Formula  Symmetry  Case  Theory  Remark  Result  measured
Sr₂Mg₂Au₂Si₃Ge  C2  -  HSE06  -  ΔHf -0.49 eV atom⁻¹  -
Mg3Zn2Se5  R-3m  -  PBEsol  doubtful  ⟨ε∞⟩ 8.655; long-wavelength index of refraction (isotropic average) 2.942  -
MoNiAl₂  Fm3̄m  under biaxial strain of +3% in the (001) plane  MACE-MPA-0 (machine-learned potential)  -  strain-induced change in total energy 14.24 meV/atom; mean in-plane stress (negative in compression) 5.800 GPa  -
Hf₂RhGa  P4/mmm  -  r2SCAN  -  volumetric mass density 12.44 g/cm3; mean distance to the closest neighbouring atom 2.837 angstrom; unit-cell parameter a 3.380 angstrom; c 6.192 angstrom; mean Ga-site bond distance (CN = 14) 3.047 angstrom  -
K2TiCl6  P-3m1  -  PBEsol  -  ⟨ε∞⟩ 3.601; long-wavelength index of refraction (isotropic average) 1.898; optical anisotropy Δn (ne − no) -0.021  -
GaAl₂B₂P₅  Imm2  at the lattice parameters of GaAl₂B₂As₅  BEEF-vdW  -  calculated min. direct gap 0.927 eV  -
KCaAs  P4/nmm  at the lattice parameters of KCaP  r2SCAN  -  mean distance to the closest neighbouring atom 3.011 angstrom; mean As-site bond distance (CN = 5) 2.972 angstrom  -
Li₃SbS₄  I4̄2m  -  r2SCAN  -  unit-cell parameter a 5.654 angstrom; c 10.91 angstrom; volumetric mass density 2.579 g/cm3; mean distance to the closest neighbouring atom 2.385 angstrom  -
MoHf₂S₆  R3̄  -  HSE06  -  D(E) averaged from about 0.2 eV below to about 0.2 eV above EF 0.268 states/eV per atom; electron spin polarization in an energy window around EF 99.91 %; largest local spin magnetic moment μ_spin 1.646 Bohr magnetons  -
In3Ga2Al2As7  I-4m2  -  PET-MAD-S 1.6+D3(BJ) (machine-learned potential)  -  incompressibility 64 GPa  -
Pd4GeSi  P4mm  -  r2SCAN  -  room-temperature resistivity 27.2 μΩ·cm  -
HfNb  Cmmm  -  MS-B86bl  -  D(E) averaged from about 0.2 eV below to about 0.2 eV above EF 1.591 states/eV per atom; ⟨vF⟩ 4.279 10⁵ m/s  -
wurtzite BP  P6₃mc  under biaxial strain of -2% in the (0001) plane  GFN1-xTB (tight binding)  -  strain-induced change in total energy 13.43 meV/atom; mean in-plane stress (negative in compression) -9.333 GPa  -
Ti5Ge  Cmmm  -  PBEsol  -  D(E) averaged from about 0.2 eV below to about 0.2 eV above EF 1.159 states/eV per atom; isotropically averaged Drude plasma energy 2.704 eV; (ρλ)_avg over directions 16.22 10⁻¹⁶ Ω m²  -
CaGe  Cmcm  -1.5% biaxial strain in the (001) plane  r2SCAN  -  calculated band gap Eg 0.00 eV  -
γ-Ge₃N₄  Fd3̄m  -  r2SCAN  without LO-TO splitting  highest optical phonon frequency at Γ 851 1/cm  highest zone-centre phonon = 856 cm⁻¹ (powder, Raman spectroscopy)